Computed values

Calculations on SnNi (P6_3/mmc) with r2SCAN yield a volume of 17 Å³/atom. As measured, it has a volume of 18.18 Å³/atom (diffraction).

Calculations on CaSnO3 (R-3) with r²SCANh yield a volume of 13 Å³/atom. Measurements on CaSnO3 (R-3) find a volume of 13.29 Å³/atom (diffraction).

With r²SCAN+rVV10, we obtain for Tl2Au3CsP2 (R-3m) a volume of 26 Å³/atom.

Calculations on Ga4Nb (Cm) with r2SCAN yield a volume of 17 Å³/atom.

Calculations on NaLiB2O4 (P21/c) with r²SCAN+rVV10 yield a volume of 10 Å³/atom.

With PBE, we obtain for GaGd3S6 (Pnnm) a volume of 22 Å³/atom.

With r²SCAN+rVV10, we obtain for GdCu4In (F-43m) a volume of 15 Å³/atom.

With r2SCAN, we obtain for LiV3B2O12C2 (P-1) a volume of 9 Å³/atom.

Calculations on Ga2Ir (Cmcm) with PBE yield a volume of 16 Å³/atom. Experiment gives it a volume of 15.32 Å³/atom (diffraction).

With HSE06, we obtain for huntite-type yttrium gallium borate a volume of 10 Å³/atom.

Calculations on AgBaF4 (Cmc21) with r2SCAN yield a volume of 17 Å³/atom.

Calculations on Bi2O3 (Pmn21) with r²SCAN+rVV10 yield a volume of 17 Å³/atom. Measurements on Bi2O3 (P-421c) find a volume of 16.88 Å³/atom (diffraction).